Computed values

Fe-Pt-Co-Ni compound Fe₃Pt₅CoNi [Pm] by EAM (force field) → mean atomic volume 13 Å^3/atom
Hg₄SSe₃ [P3m1] by Stillinger-Weber (force field) → lowest zone-center optical phonon frequency (negative if imaginary) 32.07 1/cm
C₄H₄TlI₃N₂ [P-1], at a pressure of 4 GPa by rVV10 → mean atomic volume 16 Å^3/atom
Pr₂O₂Se [P-3m1] by MACE-MPA-0 (machine-learned potential) → mean atomic volume 20 Å^3/atom [experiment: volume 19.57 Å³/atom (diffraction)]